Computed values

Ta2Ge [I4/mcm], on the lattice of Hf2Ge
functional: r2SCAN+SOC
density of states within about 0.2 eV of the Fermi level: 0.513 states/eV per atom

calcium pyrotantalate (Ca$_2$Ta$_2$O$_7$) [C2/m, No. 12]
functional: MACE-MPA-0+D3(BJ) (machine-learned potential)
volume: 16 Å³ per atom
observed: Ca2Ta2O7 (Fd-3m): volume = 12.67 Å³/atom (diffraction)

Ni$_2$PdVGe$_2$ [P4mm, No. 99], 5 GPa
functional: r²SCAN
lowest optical phonon at the zone centre (negative if imaginary): 102.2 cm⁻¹

CsCdYF6 [P312]
functional: r²SCAN
formation energy: -3.4 eV per atom

ZnCdMg$_2$Te$_4$ [Cm, No. 8], ε_[010] = -1.5%, uniaxial
functional: AM05
calculated smallest direct gap: 1.363 eV

Ca$_4$As$_2$ClI [R$\bar{3}$m, No. 166]
functional: mBEEF
electron effective mass: 0.52 electron masses

Cu$_2$Ni [I4/mmm, No. 139]
functional: optPBE-vdW
volume: 12 Å³ per atom

Ga$_2$ZnY [P4/mmm, No. 123]
functional: HSE
lowest optical phonon at the zone centre (negative if imaginary): 77.53 cm⁻¹